| Crystal | Symmetry | System | Functional | Remark | Result | experimental value |
|---|---|---|---|---|---|---|
| WMoS2Se2 | P3m1 | neutral Mo vacancy (next to 6 Se), 36-atom cell | PBE | - | cell spin magnetic moment 0.045 Bohr magnetons; max. atomic spin moment m_s 0.004 Bohr magnetons | - |
| YbNaS2(11-20) slab | R-3m | slab thickness = 7.8 Å | HSEsol | 4f levels left out | theoretical E_g 3.54 eV | bulk YbNaS2 (R-3m): band gap = 2.7 eV (optical absorption) |
| Hf2CSi | Imm2 | Sn_Si, 12.5% Sn substitution | r²SCAN | - | mean density of states in a window of roughly ±0.4 eV centred on E_F 0.584 states/eV per atom | - |
| corundum-type In2O3(0001) slab | - | slab thickness = 7.3 Å | HSE06@PBE | - | theoretical E_g 3.01 eV | bulk In2O3 (corundum type, R-3c): band gap = 3.0 eV (approximate) |
| Fe2LaSi2(100) slab | I4/mmm | slab thickness = 8.1 Å | LDA | doubtful: it includes the strain energy of another functional's geometry | E_surf 2.30 J m-2 | - |
| TiO2(B) | C2/m | N substituting for O (site 3 of 4), 3.12% N | r²SCAN | - | cell spin magnetic moment 1 Bohr magnetons; max. atomic spin moment m_s 0.585 Bohr magnetons | - |
| Ge | P43212 | (001) surface, 7.2 Å film, hydrogen-capped | PBEsol | - | electron affinity 3.76 eV | - |
| AuCd-type PtMo | - | - | WC | - | mean density of states in a window of roughly ±0.2 eV centred on E_F 0.742 states/eV per atom; Fermi-surface average of v_F 3.653 10⁵ m/s | - |
| cubic SrF2 | Fm-3m | neutral H_i, periodic cell with 24 atoms | r²SCAN | - | cell spin magnetic moment 1 Bohr magnetons; max. atomic spin moment m_s 0.376 Bohr magnetons | - |
| body-centered cubic Pb | - | - | PBEsol | - | cell volume per atom 30.0 Å3/atom | Pb (Fm-3m): volume = 30.33 Å³/atom (diffraction) |
| rutile HfO2 | P42/mnm | (001) surface, 6.4 Å film | WC | - | theoretical E_g 4.23 eV | HfO2 (phase not stated): band gap = 6.0 eV (gate oxide) |
| GaTlSeTe | P3m1 | 2D sheet, 1L | LDA | - | harmonic mean of the directional hole effective masses 3.349 m_0 | - |